formula, symmetry, system, experimental value, functional, calculated energy gap [eV]
GaIn3P3Sb (010), "Amm2, no. 38", 8.4 Å thick layer, -, HISS, 1.16
Zr3AuC, Cmcm, "(110) surface, 12.9 Å film", -, hybrid DFT (HSE06), 0.00
anticotunnite Li2O (010), -, 4.6 Å thick layer, bulk Li2O (Fm-3m): optical gap 6.6 eV (optical absorption), hybrid DFT (HSE06), 3.68
Al5TaTi4 (110), "P4/mmm, no. 123", 5.9 Å thick layer, -, hybrid DFT (HSE06), 0.00